Task: estimate the PET-MAD-S 1.6 (machine-learned potential) result for monoclinic CuGaW2O8 (#3).
Answer: G_Hill 50.12 GPa and VRH-averaged elastic modulus E 136.1 GPa

Task: estimate the DFT-PBEsol result for monoclinic Al4PAs2Sb (#8).
Answer: ΔH_f -0.4 eV atom⁻¹

Task: estimate the DFT-PBE result for tetragonal FeBr2 (#136) (remark: not the ground state).
Answer: ρ 4.704 g/cc, avg. NN distance r_NN 2.587 Å, a 6.308 Å, c 3.826 Å and mean distance between the bromine site and the 3 closest atoms 2.631 Å
When FeBr2 (phase not stated) is measured, the density is 4.636 g/cm³ (298 K, hexagonal crystals).

Task: estimate the DFT-PBEsol result for tetragonal FeNi2 (#139) (on the lattice of PtNi2).
Answer: magnetic moment 1.3 Bohr magnetons per atom
In experiments on unstrained FeNi2 (alloy, Fm-3m), the saturation moment per atom is 1.444 μB (2 K, SQUID).

Q: What does HSE06@PBE give for Al2PAs (R3m)?
A: The calculated electronic band gap is 2.1 eV.

Task: estimate the PET-OMat-S (machine-learned potential) result for ThCoAl4 (Cmcm).
Answer: K_0 100 GPa

Q: What does DFT-PBEsol give for Hf2ZrTiO8 (P2) (+2% biaxial strain in the (001) plane)?
A: The direction-averaged in-plane stress σ_ip (positive for tension) is 5.554 GPa.

Task: estimate the DFT-PBEsol result for tetragonal CuAgCl2 (#123).
Answer: ρ 5.527 g/cc, avg. NN distance r_NN 2.629 Å, a 3.721 Å, c 5.259 Å and mean distance between the copper site and the 6 closest atoms 2.630 Å

Q: What does vdW-DF-cx give for trigonal Hf3Nb3C4 (#156) (at 4 GPa)?
A: The calculated electronic band gap is 0.0 eV.

Q: What does DFT-PBE give for orthorhombic LaHfNO2 (#51) (at 12 GPa)?
A: The calculated electronic band gap is 1.2 eV.
In the lab, LaHfNO2 (Pnma) at ambient pressure shows a band gap of 3.35 eV.

Q: What does MACE-MPA-0 (machine-learned potential) give for monoclinic Ga2Al4As3Sb3 (#8)?
A: The cell volume per atom is 26 Å3/atom.

Q: What does PBE+D3(BJ) give for Cu2Cd5 (P63/mmc) (-0.75% uniaxial strain along [0001])?
A: The DOS near E_F (about ±0.4 eV) is 0.233 states/eV per atom.